rhombohedral Bi2Se3 by PET-OMAD-S+D3(BJ) (machine-learned potential) -> volume per atom 26.6 Å^3/atom [observed: volume 28.38 Å³/atom (diffraction)]
LaSrMgIn (space group F-43m) by DFT (PBEsol) -> C44 33.76 GPa, Drude ħω_p (rms average over x, y and z) 2.346 eV, direction-averaged ρλ 35.47 10⁻¹⁶ Ω m², VRH Poisson's ratio 0.252, polycrystalline longitudinal sound velocity 3.626 km/s, transverse acoustic velocity vT in polycrystalline form 2.089 km/s
monoclinic PNO (space group Cc) by DFT (r2SCAN) -> lowest q = 0 optical phonon frequency ν_opt (minus sign if imaginary) 224.2 cm⁻¹, directionally averaged lattice thermal conductivity κL at room temperature 52.51 W m⁻¹ K⁻¹, κl,avg (300 K, no isotope scattering) 52.57 W m⁻¹ K⁻¹
rhombohedral MoV2S6 (space group R-3) by optB88-vdW (remark: doubtful: it includes the strain energy of another functional's geometry) -> ΔEf -0.98 eV/atom
tetragonal Pt8Co2ZnHg (space group I4/mmm) by DFT (PBEsol) -> transverse acoustic velocity vT in polycrystalline form 2.076 km/s, elastic Debye temperature θD 284.9 K
hexagonal InTe (space group P-6m2) by rVV10 (remark: without LO-TO splitting) -> top zone-centre optical mode 191 cm⁻¹
chalcopyrite BeSiN2 (space group I-42d), at 7.5 GPa by DFT (PBEsol) (remark: without LO-TO splitting) -> top zone-centre optical mode 909 cm⁻¹
monoclinic NaLiSrBr4 (space group Cm), P = 1 GPa by HSE06+BSE -> index of refraction at 589 nm (excitons included) 1.907
orthorhombic LaScGe2 (space group Amm2) by MACE-MPA-0 (machine-learned potential) -> lowest q = 0 optical phonon frequency ν_opt (minus sign if imaginary) 87.94 cm⁻¹
CsScC2S6 (space group R-3), on the lattice of CsAlC2S6 by DFT (PBEsol) -> theoretical bandgap energy 0.94 eV
orthorhombic ordered Mg0.75Zn0.25O (space group Cmmm), P = 4 GPa by DFT (PBEsol) -> volume per atom 9.2 Å^3/atom
trigonal RbLiSnCl6 (space group P312), P = 2 GPa by hybrid DFT (HSE06) -> theoretical min. direct gap 4.508 eV